According to an optimally tuned hybrid with spin-orbit coupling, ordered In<sub>0.2</sub>Al<sub>0.8</sub>Sb (No. 44) has a computed band gap of 1.5 eV.
According to HSE, HgGeS (Pmmn) has a computed band gap of 0.0 eV.
According to r²SCAN, Sc32Mg16BO16 (R3m) (no spin) has a computed band gap of 0.0 eV.
At the r²SCAN level, Gd<sub>3</sub>Rh<sub>2</sub>Tl<sub>3</sub> (No. 189) shows a computed band gap of 0.0 eV.
At the an optimally tuned hybrid with spin-orbit coupling level, Mg2CdS3 (Fdd2) shows a computed band gap of 4.5 eV.
According to HSE, Pt15TcSe16 (Fmmm) has a computed band gap of 0.6 eV.
According to DD-r²SCANH with spin-orbit coupling, PbSb2O6-type SrSb<sub>2</sub>O<sub>6</sub> (No. 162) has a computed band gap of 6.6 eV. In experiments on SrSb2O6 (P-31m), the band gap is 5.0 eV (powder, optical).
According to DD-RSH-CAM with spin-orbit coupling, ordered Mg<sub>0.25</sub>Cd<sub>0.75</sub>Te (No. 215) has a computed band gap of 2.2 eV.
At the HSE level, Zn<sub>2</sub>MnTa<sub>2</sub>O<sub>8</sub> (No. 15) shows a computed band gap of 4.0 eV.
At the HSE level, CdC<sub>6</sub>O<sub>4</sub>N<sub>10</sub>H<sub>8</sub> (No. 15) shows a computed band gap of 5.7 eV.
At the HSEsol level, BiWSbO6 (C2) shows a computed band gap of 2.8 eV.
At the HSE level, BaAl<sub>2</sub>Ti<sub>2</sub>O<sub>8</sub> (No. 147) shows a computed band gap of 6.6 eV.